{"formula": "InGaSe3", "sg": "C2/m", "xc": "HSE06+D3(BJ)-ATM", "remark": "doubtful: the step to a band edge, which was taken from another method's bands, may not hold here", "theoretical band-gap energy [eV]": 0.00}
{"formula": "Al1 Ga1 In1 P3", "sg": "No. 156", "case": "+2% (0001) biaxial strain, out-of-plane dimension fixed", "xc": "GW (G₀W₀@LDA)", "theoretical band-gap energy [eV]": 1.62}
{"formula": "As2 Cd1 O6", "sg": "No. 162", "case": "-1.5% biaxial strain parallel to (0001)", "xc": "DFT-PBEsol", "theoretical band-gap energy [eV]": 2.34}
{"formula": "ordered Ga₀.₇₅Al₀.₂₅N", "sg": "No. 38", "xc": "DFT (r2SCAN)", "theoretical band-gap energy [eV]": 2.66, "expt.": "Ga0.75Al0.25N (alloy, P63mc): band gap 3.95 eV (film, 106 nm, 300 K, spectroscopic ellipsometry)"}
{"formula": "WZ AlAs", "xc": "DFT (LDA)", "theoretical band-gap energy [eV]": 1.61, "expt.": "AlAs (phase not stated): band gap 2.2 eV (at 0 or 4 K)"}
{"formula": "Hf2 K1 O6 Sc1", "sg": "No. 123", "xc": "hybrid DFT (HSE06)", "theoretical band-gap energy [eV]": 3.21}
{"formula": "PbGeMo2Te6", "sg": "R3", "case": "+3% biaxial strain in the (0001) plane", "xc": "rev-vdW-DF2", "theoretical band-gap energy [eV]": 0.00}
{"formula": "O3 Sn2 Zn1", "case": "isolated sheet", "xc": "DFT-PBE", "theoretical band-gap energy [eV]": 2.03}
{"formula": "RbN2", "sg": "I4/mmm", "xc": "DFT (LDA)", "theoretical band-gap energy [eV]": 0.00}
{"formula": "ordered Sc₀.₇₅In₀.₂₅N", "sg": "No. 12", "case": "C2/m-ordered, unlike-pair fraction 42%", "xc": "DFT-PBE", "theoretical band-gap energy [eV]": 0.94}
{"formula": "Cs2 I6 Sn1", "sg": "No. 225", "xc": "r²SCAN0", "theoretical band-gap energy [eV]": 1.59}
{"formula": "S", "sg": "No. 154", "case": "ε = +3% along [1-100], all other strain components zero", "xc": "hybrid DFT (HSE06)", "theoretical band-gap energy [eV]": 2.85, "expt.": "unstrained S (Fddd): band gap 2.5 eV"}
{"formula": "Zn2SSe", "sg": "P3m1", "xc": "HSE06@PBE", "theoretical band-gap energy [eV]": 2.41}
{"formula": "Co3 Fe2 Mn1", "sg": "No. 123", "xc": "DFT-PBE", "theoretical band-gap energy [eV]": 0.00}
{"formula": "Al1 P1 S4", "sg": "No. 112", "case": "+1.6% biaxial strain parallel to (001)", "xc": "hybrid DFT (HSE06)", "theoretical band-gap energy [eV]": 3.55}
{"formula": "La1 O8 Si2 Ta1", "sg": "No. 119", "xc": "HSE06@PBE", "theoretical band-gap energy [eV]": 4.86}
{"formula": "Bi4AsO4Br", "sg": "C2/m", "xc": "HSE06@PBE", "theoretical band-gap energy [eV]": 0.64}
{"formula": "La1 Rb1 S6 Ti2", "sg": "No. 123", "xc": "SCAN", "theoretical band-gap energy [eV]": 0.00}
{"formula": "Co2PtPdSi2", "sg": "P-4m2", "case": "+4.5% uniaxial strain along [001]", "xc": "DFT-PBEsol", "theoretical band-gap energy [eV]": 0.00}
{"formula": "ordered Mg₀.₂₅Zn₀.₇₅S", "sg": "No. 6", "case": "-1.2% [010] uniaxial strain", "xc": "HSE06@PBE", "theoretical band-gap energy [eV]": 3.56, "expt.": "Mg0.25Zn0.75S (alloy, P63mc): band gap 3.95 eV (film, 300 K, optical transmission)"}
{"formula": "Cl4 Zr1", "sg": "No. 13", "case": "ε = -3% along [100], all other strain components zero", "xc": "HSE06@PBE", "theoretical band-gap energy [eV]": 5.12}
{"formula": "Rh1 Ru2", "sg": "No. 15", "case": "-1.2% [001] uniaxial strain", "xc": "PW91", "theoretical band-gap energy [eV]": 0.00}
{"formula": "ordered ScIn₀.₅Ga₀.₅O₃", "sg": "No. 146", "case": "+3% [1-100] uniaxial strain", "xc": "AM05", "theoretical band-gap energy [eV]": 3.23}
{"formula": "NiAs-type TiAs", "case": "+1.6% biaxial strain parallel to (0001)", "xc": "DFT (r2SCAN)", "theoretical band-gap energy [eV]": 0.00}